{"formula": "ScNbGe", "sg": "P4/nmm", "xc": "GGA-PBEsol", "ρλ along the c-axis [10⁻¹⁶ Ω m²]": 10.22}
{"formula": "FeSi-type RuSi", "sg": "P213", "xc": "GGA-PBEsol", "V/N [Å3/atom]": 12.9}
{"formula": "Sn₂Bi₂STe₄", "sg": "#160", "xc": "LDA", "V/N [Å3/atom]": 30.9}
{"formula": "AsTeBr", "sg": "#186", "xc": "vdW-DF-C09", "V/N [Å3/atom]": 28.6}
{"formula": "ordered KLiSe₀.₅Te₀.₅", "sg": "#99", "case": "-1.2% uniaxial strain along [110]", "xc": "PET-OMat-S (machine-learned potential)", "V/N [Å3/atom]": 27.5}
{"formula": "L10 AuPd", "xc": "GGA-PBEsol", "V/N [Å3/atom]": 15.8}
{"formula": "NiAs-type TiAs", "sg": "P63/mmc", "xc": "optB88-vdW", "V/N [Å3/atom]": 17.8}
{"formula": "TaPd₂", "sg": "#71", "case": "+1.2% biaxial strain in the (001) plane", "xc": "optPBE-vdW", "remark": "doubtful: the average over energy may be far from the value at the Fermi level itself, and can even change the other way", "density of electronic states g(E) within roughly 0.2 eV on either side of the Fermi level [states/eV per atom]": 0.617}
{"formula": "In₇NP₆", "sg": "#119", "xc": "DD-r²SCANH", "theoretical smallest direct gap [eV]": 1.002}
{"formula": "WZnAl₂", "sg": "#119", "xc": "SOGGA", "formation enthalpy [eV per atom]": -0.09}
{"formula": "NbAg₂Cu", "sg": "#123", "case": "on the lattice of NbRu2Cu", "xc": "LDA", "remark": "doubtful: a missing or small moment may come from starting with too little spin, or none", "magnetic moment [Bohr magnetons per atom]": 0.00}
{"formula": "MnRuNiAl", "sg": "#216", "case": "+2.25% uniaxial strain along [001]", "xc": "SevenNet-0 (machine-learned potential)", "strain-induced change in total energy [meV atom⁻¹]": 1.287, "applied uniaxial stress (σ > 0 for tension) [GPa]": 1.500}
{"formula": "ordered Zn₀.₅Cd₀.₂₅Hg₀.₂₅S₀.₇₅Se₀.₂₅", "sg": "#6", "case": "+2.4% biaxial strain in the (001) plane", "xc": "Stillinger-Weber (force field)", "strain-induced change in total energy [meV atom⁻¹]": 10.02, "direction-averaged in-plane stress σip (positive for tension) [GPa]": 2.854}
{"formula": "HfZrInGa", "sg": "P4mm", "xc": "SevenNet-l3i5 (machine-learned potential)", "remark": "doubtful: it relaxed to a cell whose proportions differ from the given one's by over 8%; without LO-TO splitting", "ω_max(Γ) [cm^-1]": 175}
{"formula": "Ti₄NbCo₃", "sg": "#123", "xc": "PBEsol+SOC", "density of electronic states g(E) within roughly 0.2 eV on either side of the Fermi level [states/eV per atom]": 1.046, "max. atomic spin moment ms [μB]": 0.908, "maximum absolute m_orb over all atomic sites [μB]": 0.033}
{"formula": "Mo₂PtNi", "sg": "#139", "xc": "GGA-PBEsol", "incompressibility [GPa]": 281}
{"formula": "Ti", "sg": "#191", "xc": "r²SCAN", "remark": "without LO-TO splitting", "ω_max(Γ) [cm^-1]": 235}
{"formula": "ordered Nb₀.₅Ta₀.₅W₂", "sg": "#65", "xc": "r²SCAN", "volumetric mass density [g/cc]": 16.93, "average distance from each atom to its closest neighbor [Å]": 2.755, "lattice parameter a [Å]": 4.525, "cell parameter along the b axis [Å]": 9.666, "cell length c [Å]": 4.525, "average distance from the Nb site to its 8 nearest neighbors [Å]": 2.799}
{"formula": "PbTiF₆", "sg": "#225", "xc": "HISS", "theoretical smallest direct gap [eV]": 5.988}
{"formula": "VSSe", "sg": "#156", "case": "on the lattice of HfSSe", "xc": "r²SCAN+D3(BJ)", "magnetic moment [Bohr magnetons per atom]": 0.37}
{"formula": "ZnSe", "sg": "#225", "case": "+2% biaxial strain in the (001) plane", "observed": "unstrained ZnSe (zinc blende, F-43m): highest zone-centre phonon = 205 cm⁻¹ (powder, 300 K, Raman scattering)", "xc": "HSE", "remark": "without LO-TO splitting", "ω_max(Γ) [cm^-1]": 92}
{"formula": "Y₃CuIn₂Al₃", "sg": "#189", "xc": "GGA-PBEsol", "density of electronic states g(E) within roughly 0.2 eV on either side of the Fermi level [states/eV per atom]": 0.466, "isotropic shear modulus μ (Hill approximation) [GPa]": 46.28, "Hill-averaged Young's modulus [GPa]": 116.2, "C11 [GPa]": 121.7, "C12 [GPa]": 55.57, "C13 [GPa]": 57.56}
{"formula": "Ta₂CoRh₃", "sg": "#2", "xc": "GGA-PBEsol", "lattice parameter a [Å]": 3.840, "cell parameter along the b axis [Å]": 4.709, "cell length c [Å]": 5.355, "volumetric mass density [g/cc]": 14.16, "average distance from each atom to its closest neighbor [Å]": 2.615, "mean interatomic distance between rhodium and its 12 nearest neighbouring atoms [Å]": 2.726}
{"formula": "CsRbSn2O3", "sg": "R-3m", "case": "-1.6% biaxial strain in the (10-10) plane", "xc": "GGA-PBEsol", "theoretical smallest direct gap [eV]": 0.884}
{"formula": "Sr₂AlVO₆", "sg": "#225", "xc": "GGA-PBEsol", "V/N [Å3/atom]": 10.9}
{"formula": "In4BiSb2Se", "sg": "I-42m", "xc": "LDA", "density of electronic states g(E) within roughly 0.4 eV on either side of the Fermi level [states/eV per atom]": 0.290, "highest Γ-point phonon frequency of the simulation cell [cm^-1]": 173.9}
{"formula": "LiNO2", "sg": "Imm2", "xc": "GGA-PBEsol", "lowest optical phonon frequency at Γ (imaginary shown as negative) [cm^-1]": 130.5}
{"formula": "K₃F₂Br", "sg": "#71", "case": "+1.5% uniaxial strain along [100]", "xc": "r²SCAN", "lowest optical phonon frequency at Γ (imaginary shown as negative) [cm^-1]": 50.30, "direction-averaged optical dielectric constant": 2.141, "static refractive index n(0) averaged over directions": 1.463}
{"formula": "La₂CoGa", "sg": "#160", "xc": "r²SCAN+rVV10", "formation enthalpy [eV per atom]": -0.25}
{"formula": "BaCaS2", "sg": "P63/mmc", "xc": "AM05", "direction-averaged optical dielectric constant": 5.088, "static refractive index n(0) averaged over directions": 2.256, "double refraction (ne − no)": 0.098}
{"formula": "ordered ZrIn₀.₅Al₀.₅", "sg": "#119", "xc": "GGA-PBEsol", "V/N [Å3/atom]": 20.5}
{"formula": "W₂IrRh", "sg": "#123", "xc": "BEEF-vdW", "density of electronic states g(E) within roughly 0.2 eV on either side of the Fermi level [states/eV per atom]": 0.499, "Fermi velocity averaged over the Fermi surface [10⁵ m/s]": 6.573, "directionally averaged bare plasma frequency [eV]": 6.720, "Drude plasma frequency for light polarized in the basal plane [eV]": 7.150, "intraband plasma frequency ωp (E ∥ c) [eV]": 5.765, "orientation-averaged ρλ product [10⁻¹⁶ Ω m²]": 8.432}